MACE-MPA-0 (machine-learned potential) gives CaPbZrTiO6 (space group #6) (remark: doubtful: it relaxed to a cell whose proportions differ from the given one's by over 8%) a volume of 14.7 Å³/atom. Experiment gives TiRu (Pm-3m) a volume of 14.47 Å³/atom (diffraction). MACE-MPA-0 (machine-learned potential) predicts that B2 TiRu has a volume of 14.6 Å³/atom. DFT (LDA) gives GeInSbTe4 (space group #119) a volume of 30.0 Å³/atom. GFN1-xTB (tight binding) gives GaAl2P3 (space group #8) (under uniaxial strain of +3% in the [001] direction) a volume of 22.2 Å³/atom. DFT (r2SCAN) predicts that BaSr2Zr3O9 (space group #123) has a volume of 14.5 Å³/atom. When Mg (P63/mmc) is measured, the volume is 23.24 Å³/atom (diffraction). DFT-PBEsol predicts that Mg (space group C2/m) has a volume of 22.5 Å³/atom. optB88-vdW predicts that ReSSe (space group #186) has a volume of 19.3 Å³/atom. DFT-PBEsol gives Al2B3N4Sb (space group Cm) a volume of 10.2 Å³/atom. PET-OMat-S (machine-learned potential) gives Sn2Ge3Se5 (space group #12) a volume of 24.8 Å³/atom. As measured, MgH2 (P42/mnm) has a volume of 10.27 Å³/atom (diffraction). DFT (r2SCAN) predicts that β-MgH2 (space group #205) has a volume of 9.1 Å³/atom. MACE-MPA-0 (machine-learned potential) predicts that BaCaSn2O6 (space group #123) has a volume of 14.0 Å³/atom. PET-OMAD-S+D3(BJ) (machine-learned potential) gives HfF2Br2 (space group #65) a volume of 27.0 Å³/atom. In the lab, unstrained Ti3Sb (Pm-3n) shows a volume of 17.76 Å³/atom (diffraction). DFT-PBE predicts that A15 Ti3Sb (under uniaxial strain of -0.8% in the [001] direction) has a volume of 17.7 Å³/atom. DFT-PBE predicts that CoPt2Ni (space group #25) has a volume of 13.5 Å³/atom. PET-OMat-S (machine-learned potential) gives Co2Cu2Al (space group #44) (under uniaxial strain of -1.5% in the [100] direction) a volume of 11.7 Å³/atom. PBE+D3(BJ) gives Sn5S7Se3 (space group #156) a volume of 23.4 Å³/atom. DFT (LDA) predicts that Ge2SSe (space group #11) (under uniaxial strain of -0.75% in the [010] direction) has a volume of 20.1 Å³/atom. Experiment gives unstrained BaTiO3 (Pm-3m) a volume of 13.61 Å³/atom (diffraction). PBE+U predicts that cubic BaTiO3 ((111)-plane biaxial strain: +2.4%) has a volume of 13.8 Å³/atom. DFT-PBEsol predicts that PtLiAu2 (space group #10) has a volume of 15.5 Å³/atom. MACE-MPA-0+D3(BJ) (machine-learned potential) gives Mo2S3Se (space group #26) a volume of 18.3 Å³/atom. Experimentally, CuO (C2/c) has a volume of 9.85 Å³/atom (diffraction). DFT-PBE predicts that CuO (space group #225) (remark: doubtful) has a volume of 9.6 Å³/atom. Experimentally, Ge (Fd-3m) has a volume of 22.63 Å³/atom (diffraction). DFT-PBE gives 2H-Ge a volume of 24.1 Å³/atom. When La3Ni2B2N3 (I4/mmm) is measured, the volume is 14.30 Å³/atom (diffraction). DFT-PBEsol predicts that La3Ni2B2N3 (space group I4/mmm) has a volume of 13.7 Å³/atom. DFT-PBE gives MgPdF4 (space group #65) ((010)-plane biaxial strain: -1%) a volume of 12.8 Å³/atom.